{"formula": "NiPtO₄", "sg": "C2/m", "case": "free-standing 2D crystal, 1L", "xc": "vdW-DF-C09", "E_vac − E_CBM [eV]": 6.90}
{"formula": "Sn₂Zn₂Ba", "case": "(100)-oriented slab, slab thickness of about 7 Å", "xc": "LDA+SOC", "calculated energy gap [eV]": 0.00}
{"formula": "Si₃H", "case": "Al(Si) (site 2 of 3) in a sheet, 1 of 24 replaced", "xc": "GGA-PBEsol", "remark": "doubtful: the moment doesn't fit the electron count, so bands are partly filled on this k-mesh", "calculated widest DOS gap near the Fermi level EF [eV]": 0.465, "calculated ε(lowest unoccupied) − ε(highest occupied) [eV]": 0.000}
{"formula": "silver indium telluride (AgInTe₂)", "sg": "Fdd2", "measured": "AgInTe2 (I-42d): band gap 1.04 eV", "xc": "r²SCAN", "calculated energy gap [eV]": 0.53}